Calculated properties

DFT-LDA run on In3AlAsSb3 (R3m) finished: formation energy = -0.14 eV atom⁻¹
r2SCANh run on LaInO3 (P63/mmc) finished: computed smallest direct gap = 3.793 eV
Stillinger-Weber (force field) run on ordered ZnS0.5Te0.5 (C2, monoclinic) finished: mean atomic volume = 24.2 Å^3/atom
PET-MAD-S 1.6 (machine-learned potential) run on Al2Hf4CB (P-3m1, trigonal) finished: stiffness matrix element C44 = 92.11 GPa, Poisson's ratio (Voigt–Reuss–Hill average) = 0.195, speed of sound (longitudinal, polycrystalline) = 4.828 km s⁻¹, transverse elastic wave velocity in the polycrystal = 2.971 km s⁻¹, elastic Debye temperature θD = 380.6 K
DFT-LDA run on In3GaTe6 (R3) (remark: doubtful: it includes the strain energy of another functional's geometry) finished: formation energy = -0.16 eV atom⁻¹
hybrid DFT (HSE06) run on Lu2S2Te (P-3m1, trigonal), on the lattice of La2S2Te finished: computed smallest direct gap = 2.920 eV
PET-MAD-S 1.6 (machine-learned potential) run on CaMgZn2Ga intermetallic (I-4m2, tetragonal) finished: mean atomic volume = 20.1 Å^3/atom
r2SCAN+SOC run on Rb2PdH6 (Fm-3m) (remark: doubtful: it includes the strain energy of another functional's geometry) finished: formation energy = -0.29 eV atom⁻¹
DFT (PBEsol) run on barium cobalt oxide (BaCo2O6) (P-31m, trigonal) finished: mean atomic volume = 13.0 Å^3/atom
DFT (PBEsol) run on Ta3Ni2 intermetallic (I4/mmm, tetragonal) (remark: doubtful: it relaxed to a cell whose proportions differ from the given one's by over 8%) finished: electronic DOS in a window of about ±0.4 eV centered on the Fermi energy = 0.803 states/eV per atom
DFT (r2SCAN) run on ordered Ga0.2Al0.8N (R3m, rhombohedral) finished: harmonic mean of the directional hole effective masses = 0.698 m0
DFT (r2SCAN) run on Sr2CdO2ClBr (I4mm), on the lattice of Sr2ZnO2ClBr finished: εs = 13.3
PET-OMAD-S (machine-learned potential) run on aluminium monoxycarbide (P-4m2, tetragonal), +1% biaxial strain in the (001) plane finished: mean atomic volume = 11.0 Å^3/atom
PBEsol+DMFT run on hafnium ruthenium antimonide (HfRu2Sb2) (I4/mmm, tetragonal) finished: computed E_gap = 0.00 eV
PET-OMAD-S (machine-learned potential) run on lutetium orthoborate (Pmmn, orthorhombic) finished: mean atomic volume = 11.8 Å^3/atom; vs observed: LuBO3 (R-3c): volume = 11.31 Å³/atom (diffraction)
MACE-MPA-0 (machine-learned potential) run on titanium tantalum gallium carbide (TiTaGaC) (P-3m1, trigonal), +3% biaxial strain in the (0001) plane (remark: without LO-TO splitting) finished: highest phonon wavenumber at q = 0 (without LO–TO splitting) = 553 1/cm